When unstrained LiC2HO2 (P-1) is measured, the volume is 9.79 Å³/atom (120 K, diffraction). Calculations on LiC2HO2 (P-1, triclinic) (+3% strain applied along the [100] axis) with PBEsol yield an average volume per atom of 9.9 Å^3/atom. With PBEsol, we obtain for rubidium sodium cadmium fluoride (Rb2NaCdF6) (Fm-3m, cubic) an average volume per atom of 16.6 Å^3/atom. Calculations on HgS2Se3Zn4 (R3m, rhombohedral) with PBEsol yield an average volume per atom of 22.3 Å^3/atom. When AgInSe2 (I-42d) is measured, the volume is 27.00 Å³/atom (diffraction). Calculations on silver indium selenide (R-3m, rhombohedral) with r2SCAN yield an average volume per atom of 22.6 Å^3/atom. With r2SCAN, we obtain for N2OScTa (Pmc21, orthorhombic) an average volume per atom of 12.1 Å^3/atom. Calculations on K2NaLiSSe (Pmm2) (-0.5% biaxial strain in the (100) plane) with WC yield an average volume per atom of 24.7 Å^3/atom. Calculations on CaClO6Rh (P312, trigonal) with PBEsol yield an average volume per atom of 11.6 Å^3/atom. Calculations on IrSbTe (P213) with PET-MAD-S 1.6 (machine-learned potential) yield an average volume per atom of 22.5 Å^3/atom. Calculations on GeK2MgSe4 (I-42m, tetragonal) (ε_biax = +3.6% in the (110) plane) with SevenNet-0 (machine-learned potential) yield an average volume per atom of 29.5 Å^3/atom. Calculations on ZrCuAl2 intermetallic (Cmcm, orthorhombic) with PET-OMat-S (machine-learned potential) yield an average volume per atom of 16.4 Å^3/atom. With HSE06+D3(BJ), we obtain for zinc lead bromide (ZnPbBr4) (P2/m, monoclinic) an average volume per atom of 29.0 Å^3/atom. Calculations on Ge4P4Ru (P1, triclinic) (ε_biax = +1.5% in the (001) plane) with r2SCAN yield an average volume per atom of 18.5 Å^3/atom. Calculations on LaTiIr2Ga intermetallic (I-4m2, tetragonal) with r2SCAN+SOC yield an average volume per atom of 19.3 Å^3/atom. With LDA, we obtain for copper yttrium nitride (CuY3N) (Pm-3m, cubic) an average volume per atom of 20.0 Å^3/atom. With HISS, we obtain for Zr2ZnAgIn2 intermetallic (P-6m2, hexagonal) an average volume per atom of 20.0 Å^3/atom. With LDA, we obtain for zirconium tantalum nitride (ZrTaN) (P4/nmm, tetragonal) an average volume per atom of 13.8 Å^3/atom. Calculations on InGa2AlP4 (P-4m2) (+1% biaxial strain in the (001) plane) with GFN1-xTB (tight binding) yield an average volume per atom of 23.1 Å^3/atom. With PBEsol, we obtain for indium aluminum phosphide (InAl2P3) (Imm2, orthorhombic) (ε_biax = +1.2% in the (001) plane) an average volume per atom of 22.1 Å^3/atom. Calculations on CdSiPAs (I212121) with MACE-MPA-0 (machine-learned potential) yield an average volume per atom of 23.2 Å^3/atom. Calculations on SiGe (P3m1) with GFN1-xTB (tight binding) yield an average volume per atom of 23.1 Å^3/atom. Calculations on tin germanide (SnGe7) (Pmm2, orthorhombic) with optB88-vdW yield an average volume per atom of 26.0 Å^3/atom. With PET-OMat-S (machine-learned potential), we obtain for Mg3Zn3S2Te3Se (Cm) (-1% uniaxial strain along [010]) an average volume per atom of 27.0 Å^3/atom. Calculations on scandium indium nitride (Sc4In2N) (I4/mmm, tetragonal) with PBEsol yield an average volume per atom of 20.0 Å^3/atom. Calculations on tin silicide (Sn5Si7) (P3m1, trigonal) with PBEsol yield an average volume per atom of 25.6 Å^3/atom. Calculations on HfSn3O8 (Pmmm) with PBEsol yield an average volume per atom of 12.3 Å^3/atom. Calculations on AsBi3La6Sb2 (C2, monoclinic) with PBEsol yield an average volume per atom of 33.5 Å^3/atom. With MACE-MPA-0 (machine-learned potential), we obtain for sodium cobalt tin iodide (Na2CoSnI6) (R3, rhombohedral) an average volume per atom of 36.7 Å^3/atom. Calculations on C4SiTi2W (P3m1, trigonal) with r2SCAN+rVV10 yield an average volume per atom of 12.3 Å^3/atom. Calculations on gold indium telluride (AuInTe2) (P1, triclinic) with HSE06 yield an average volume per atom of 33.3 Å^3/atom. With r2SCAN+D4, we obtain for SrMgS2 (P4/mmm) an average volume per atom of 23.1 Å^3/atom. Calculations on strontium tantalum oxide (SrTaO3) (Imma, orthorhombic) with MACE-MPA-0 (machine-learned potential) yield an average volume per atom of 13.3 Å^3/atom. Calculations on AlBN2 (P-4m2, tetragonal) (under 7.5 GPa) with PET-OMat-S (machine-learned potential) yield an average volume per atom of 7.9 Å^3/atom.